First-principles data

GGA-PBEsol run on ZrVO4F in C2/m, neutral Zr-on-V antisite, 28-atom cell finished: calculated largest energy gap near the Fermi level = 2.318 eV, calculated HOMO-LUMO gap = 0.547 eV
DD-RSH-CAM run on Zn3CdS3Se in #8, neutral S antisite on the Se site, 32-atom supercell finished: calculated largest energy gap near the Fermi level = 3.208 eV, calculated HOMO-LUMO gap = 3.208 eV
DD-PBE0 run on chalcopyrite ZnSnP2 in I-42d, Ti substituting for Zn, 1 in 8 (remark: doubtful: the moment doesn't fit the electron count, so bands are partly filled on this k-mesh) finished: calculated largest energy gap near the Fermi level = 0.456 eV, calculated HOMO-LUMO gap = 0.000 eV, net μ_spin per cell = 1.516 Bohr magnetons, maximum local spin moment = 0.995 Bohr magnetons; vs observed: undoped ZnSnP2 (chalcopyrite, I-42d): band gap 1.45 eV
DD-r²SCANH run on ordered ZnS0.1Te0.9 in #8 finished: calculated largest energy gap near the Fermi level = 1.865 eV, calculated HOMO-LUMO gap = 1.865 eV
DD-RSH-CAM run on orthorhombic SiP2 in #62 finished: calculated largest energy gap near the Fermi level = 1.977 eV, calculated HOMO-LUMO gap = 1.977 eV; vs observed: optical gap 2.06 eV (5.5 K, A-exciton photoluminescence)
DD-RSH-CAM run on Al3GaIn2Sb6 in #6, neutral Ga antisite on the In site (site 1 of 2), 24-atom supercell finished: calculated largest energy gap near the Fermi level = 0.939 eV, calculated HOMO-LUMO gap = 0.939 eV
DD-r²SCANH run on CaSeO4 in #64, S at the Se position, 1 out of 4 finished: calculated largest energy gap near the Fermi level = 8.232 eV, calculated HOMO-LUMO gap = 8.232 eV
B3PW91 run on Sn3Ba2S8 in #12, neutral Sn vacancy (site 2 of 2), 26-atom supercell finished: calculated largest energy gap near the Fermi level = 1.911 eV, calculated HOMO-LUMO gap = 1.911 eV
HSE run on RbKAu2S2 in Amm2, Ag substituting for Au, 12.5% Ag finished: calculated largest energy gap near the Fermi level = 2.943 eV, calculated HOMO-LUMO gap = 2.943 eV
HSE run on ZrBaO3 in #167 finished: calculated largest energy gap near the Fermi level = 4.724 eV, calculated HOMO-LUMO gap = 4.724 eV; vs observed: ZrBaO3 (Pm-3m): band gap 4.93 eV (powder, diffuse reflectance)
DD-RSH-CAM run on MgZn3STe3 in Amm2 finished: calculated largest energy gap near the Fermi level = 1.734 eV, calculated HOMO-LUMO gap = 1.734 eV
GGA-PBEsol run on SiO2 in #122, Bi at the Si position, 1 out of 16 finished: calculated largest energy gap near the Fermi level = 4.017 eV, calculated HOMO-LUMO gap = 0.427 eV; vs observed: undoped SiO2 (amorphous, fused silica): band gap 9.0 eV (298 K)